DFT results

As measured, CaSe (Fm-3m) has a = 5.91 Å (rocksalt). Calculations on rock-salt CaSe (Fm-3m) with HSE06+D3 yield a lattice parameter a of 5.836 Å.

As measured, RhGe (Pnma) has a = 5.704, b = 3.215, c = 6.504 Å (orthorhombic MnP-type, Pnma setting, single crystal X-ray diffraction, on the paper's own axes). Calculations on B31 RhGe with r2SCAN yield a lattice parameter a of 5.654 Å, a lattice constant b of 3.334 Å and a unit-cell parameter c of 6.412 Å.

Measurements on UO2 (Fm-3m) find a = 5.47 Å (cubic). With rVV10, we obtain for fluorite UO2 a lattice parameter a of 5.484 Å.

In experiments on CeIr2 (Fd-3m), a = 7.581 Å (single crystal, single-crystal X-ray diffraction). With OFR2, we obtain for cubic CeIr2 (Fd-3m) a lattice parameter a of 7.543 Å.

When YTiO3 (Pnma) is measured, a = 5.679 Å (293 K, diffraction, on the paper's own axes). With r2SCAN, we obtain for perovskite YTiO3 (Pnma) a lattice parameter a of 5.708 Å, a lattice constant b of 7.597 Å and a unit-cell parameter c of 5.305 Å.

When NbAl3 (I4/mmm) is measured, a = 3.841, c = 8.641 Å. Calculations on D022 NbAl3 (I4/mmm) with LAK yield a lattice parameter a of 3.852 Å and a unit-cell parameter c of 8.627 Å.

As measured, ZrIrSn (P-62c) has a = 7.321, c = 7.322 Å (single crystal, single-crystal X-ray diffraction). With vdW-DF-cx, we obtain for hexagonal ZrIrSn (P-62c) a lattice parameter a of 7.327 Å and a unit-cell parameter c of 7.305 Å.

Calculations on monoclinic Na2B8O13 (P2_1/c) with PBEsol yield a lattice parameter a of 8.480 Å, a lattice constant b of 17.897 Å, a unit-cell parameter c of 6.543 Å and a lattice angle β of 95.77 °.

Measurements on Pb5S2I6 (C2/m) find a = 14.338, b = 4.437, c = 14.552 Å (single crystal, single-crystal X-ray diffraction, on the paper's own axes). Calculations on monoclinic Pb5S2I6 (C2/m) with LDA yield a lattice parameter a of 14.015 Å, a lattice constant b of 4.358 Å, a unit-cell parameter c of 14.299 Å and a lattice angle β of 97.96 °.

Experiment gives MgV2O6 (C2/m) a = 9.296, b = 3.5, c = 6.741 Å (monoclinic brannerite-type, powder XRD, on the paper's own axes). With RPBE, we obtain for brannerite-type MgV2O6 (C2/m) (remark: it relaxed far from the starting structure) a lattice parameter a of 10.421 Å, a lattice constant b of 3.158 Å, a unit-cell parameter c of 9.754 Å and a lattice angle β of 108.83 °.

Experimentally, Hf3Si2 (P4/mbm) has a = 7, c = 3.671 Å (U3Si2 type). Calculations on tetragonal Hf3Si2 (P4/mbm) with optB86b-vdW yield a lattice parameter a of 7.008 Å and a unit-cell parameter c of 3.632 Å.

Experimentally, Cr2GaC (P63/mmc) has a = 2.884, c = 12.605 Å (powder XRD). Calculations on hexagonal Cr2GaC (P6_3/mmc) with SCAN yield a lattice parameter a of 2.954 Å and a unit-cell parameter c of 12.427 Å.

When CsOs2O6 (Fd-3m) is measured, a = 10.148 Å (beta-pyrochlore, cubic, 300 K, powder XRD). With r2SCAN, we obtain for β-pyrochlore CsOs2O6 a lattice parameter a of 10.155 Å.

In experiments on LuMnO3 (P63cm), a = 6.046, c = 11.41 Å (hexagonal). Calculations on hexagonal LuMnO3 (P6_3cm) with PBE yield a lattice parameter a of 6.049 Å and a unit-cell parameter c of 11.471 Å.

In experiments on Mn5Si3O12 (Ia-3d), a = 11.85 Å (diffraction). Calculations on blythite (Mn5Si3O12) with vdW-DF3-opt2 yield a lattice parameter a of 11.804 Å.

In experiments on FeSO4 (Pnma), a = 8.704, b = 6.801, c = 4.787 Å (293 K, diffraction, on the paper's own axes). With r2SCAN+U, we obtain for beta-FeSO4 a lattice parameter a of 8.752 Å, a lattice constant b of 6.800 Å and a unit-cell parameter c of 4.808 Å.

In experiments on LuAu2 (I4/mmm), a = 3.623, c = 8.875 Å (MoSi2 type). With HSE06, we obtain for tetragonal LuAu2 (I4/mmm) a lattice parameter a of 3.660 Å and a unit-cell parameter c of 8.979 Å.

As measured, CsMnBr3 (P63/mmc) has a = 7.618 Å (CsNiCl3 type). Calculations on hexagonal CsMnBr3 (P6_3/mmc) with RPBE yield a lattice parameter a of 8.208 Å and a unit-cell parameter c of 6.721 Å.

As measured, Zr2InC (P63/mmc) has a = 3.34, c = 14.91 Å (MAX phase). With optB86b-vdW, we obtain for Zr2InC MAX phase (P6_3/mmc) a lattice parameter a of 3.348 Å and a unit-cell parameter c of 14.990 Å.

In experiments on Fe2Mo3O8 (P63mc), a = 5.78, c = 10.061 Å (hexagonal polar, 275 K, neutron powder diffraction). With BLYP, we obtain for hexagonal Fe2Mo3O8 (P6_3mc) a lattice parameter a of 5.883 Å and a unit-cell parameter c of 10.062 Å.

In the lab, ScAu (Pm-3m) shows a = 3.37 Å (diffraction). Calculations on CsCl-type ScAu with B3LYP yield a lattice parameter a of 3.431 Å.

Experiment gives TaFe2 (P63/mmc) a = 4.833, c = 7.868 Å. Calculations on hexagonal TaFe2 (P6_3/mmc) with HSEsol yield a lattice parameter a of 4.892 Å and a unit-cell parameter c of 7.929 Å.

As measured, CaNb2O6 (Pbcn) has a = 14.94, b = 5.73, c = 5.22 Å (single crystal, single-crystal X-ray photographs, on the paper's own axes). Calculations on CaNb2O6 (Pbcn) with r2SCAN+rVV10 yield a lattice parameter a of 14.968 Å, a lattice constant b of 5.726 Å and a unit-cell parameter c of 5.206 Å.

When Ba2InSbSe5 (Cmc21) is measured, a = 4.305, b = 18.968, c = 13.034 Å (153 K, diffraction, on the paper's own axes). With BLYP, we obtain for Ba2InSbSe5 (Cmc21) a lattice parameter a of 4.426 Å, a lattice constant b of 19.916 Å and a unit-cell parameter c of 13.654 Å.